We ran DFT (LDA) on tetragonal Pb$_2$TiSnO$_6$ in P4/mmm (P4/mmm order with 33% unlike pairs) (remark: doubtful: it includes the strain energy of another functional's geometry) and found that its ΔE relative to the Fm$\bar{3}$m configuration is 13.24 meV/atom.

When B2 NiAl in Pm-3m (-0.8% biaxial strain in the (111) plane) is calculated with DFT-PBEsol, the theoretical energy band gap is 0.00 eV. In the lab, unstrained NiAl (CsCl structure, Pm-3m) shows a band gap of 0 eV (metallic, no gap).

When trigonal InY$_2$AlN$_4$ in P3m1 (P3m1 order with 40% unlike pairs) is calculated with MACE-MPA-0 (machine-learned potential), the cell volume per atom is 16.0 Å³/atom.

When an ultrathin sheet of germanium(II) telluride is calculated with RPBE, the ionisation energy is 4.28 eV.

When monoclinic NiAlF$_5$ in C2/m (-0.8% biaxial strain in the (001) plane) is calculated with CHGNet 0.3.0 (machine-learned potential), the E$_{strained}$ − E$_{unstrained}$ is 1.089 meV/atom and the avg. in-plane stress (+ = tension) is -1.861 GPa.

We ran AM05 on 6H-zinc monoselenide (started as P63mc) (remark: doubtful: it includes the strain energy of another functional's geometry) and found that its energy relative to wurtzite is -1.91 meV/atom.

When trigonal BaSr$_2$O$_3$ in P$\bar{3}$m1 is calculated with DFT-r2SCAN, the heat of formation is -2.93 eV per atom.

We ran DFT (LDA) on hexagonal close-packed elemental ruthenium (at 6 GPa) and found that its cell volume per atom is 12.9 Å³/atom. Experiment gives Ru (P63/mmc) at ambient pressure a volume of 13.57 Å³/atom (diffraction).

When tetragonal ordered EuS$_{0.5}$Te$_{0.5}$ in P4/mmm is calculated with CHGNet 0.3.0 (machine-learned potential), the lowest ω$_{opt}$(Γ) (< 0 if imaginary) is 31.62 1/cm.

When monoclinic InGa$_5$Al$_2$P$_8$ in Cm is calculated with DFT-PBE, the theoretical direct gap E$_g$,dir is 1.141 eV.

When trigonal Ge$_7$C in P3m1 (-0.8% biaxial strain in the (0001) plane) is calculated with GFN1-xTB (tight binding), the mean density of states in a window of roughly ±0.2 eV centred on E$_F$ is 0.138 states/eV per atom, the E$_{strained}$ − E$_{unstrained}$ is 1.373 meV/atom and the avg. in-plane stress (+ = tension) is -1.364 GPa.

When TiTa2Nb2Ru5 in P4/mmm (at 7.5 GPa) is calculated with DFT-r2SCAN, the lattice parameter a is 3.036 Å, the c is 16.40 Å, the ρ is 12.09 g cm⁻³, the nearest-neighbor distance averaged over all atoms is 2.668 Å, the min. Ta–1NN distance is 2.651 Å and the longest Ta bond length in the first coordination shell is 3.347 Å.

When TiNiSi in F-43m (-0.8% uniaxial strain along [111]) is calculated with DFT-PBE, the E$_{strained}$ − E$_{unstrained}$ is 0.819 meV/atom and the uniaxial tensile stress (negative in compression) is -2.049 GPa.

When trigonal InCu$_2$GaO$_4$ in P$\bar{3}$m1 is calculated with DFT-PBEsol (remark: doubtful), the m$_h$* (harmonic average over directions) is 2.884 m_e.

When zinc blende gallium monoarsenide in F$\bar{4}$3m is calculated with CHGNet 0.3.0 (machine-learned potential), the bulk modulus K is 11 GPa. As measured, it has a bulk modulus of 75.5 GPa (zincblende, 300 K).

We ran HSE06@PBE on polar orthorhombic hafnium(IV) oxide in Pca2$_1$ (+2% uniaxial strain along [100], other dimensions held) and found that its theoretical energy band gap is 6.29 eV. Experiment gives unstrained HfO2 (monoclinic, P21/c) a band gap of 5.8 eV.

When trigonal PtPdSi in P3m1 is calculated with MACE-MPA-0 (machine-learned potential), the bulk modulus K is 162 GPa.

We ran MS2 on NiAs-type chromium(II) telluride and found that its mean density of states in a window of roughly ±0.2 eV centred on E$_F$ is 0.597 states/eV per atom, its spin polarization near E$_F$ is 40.88 % and its highest spin magnetic moment among all atomic sites is 3.532 μB. Experimentally, it has an ordered moment of 2.45 μB (NiAs type, for Cr).

When SnC2O6 in C222 is calculated with DFT-PBE, the cell volume per atom is 12.3 Å³/atom.

We ran r2SCAN+SOC on trigonal ScIn$_2$BN$_4$ in P3m1 and found that its cell volume per atom is 13.1 Å³/atom.

When orthorhombic Rb$_2$SnO$_2$ in P2$_1$2$_1$2$_1$ (-1% biaxial strain in the (001) plane) is calculated with PET-OMat-S+D3(BJ) (machine-learned potential), the E$_{strained}$ − E$_{unstrained}$ is 0.888 meV/atom and the avg. in-plane stress (+ = tension) is -0.604 GPa.

We ran DFT-PBEsol on orthorhombic Sr$_2$HfTiO$_6$ in Pmm2 (-2.4% biaxial strain in the (001) plane) and found that its E$_{strained}$ − E$_{unstrained}$ is 15.66 meV/atom and its avg. in-plane stress (+ = tension) is -7.567 GPa.

When rhombohedral In$_7$P$_3$Sb$_4$ in R3m is calculated with DFT-PBEsol, the ρ is 5.380 g cm⁻³, the nearest-neighbor distance averaged over all atoms is 2.655 Å, the lattice parameter a is 4.414 Å, the c is 75.94 Å and the average of the 4 shortest interatomic distances from the In site is 2.710 Å.

When monoclinic palladium diarsenide in C2/c is calculated with rVV10, the m$_h$* (harmonic average over directions) is 0.182 m_e.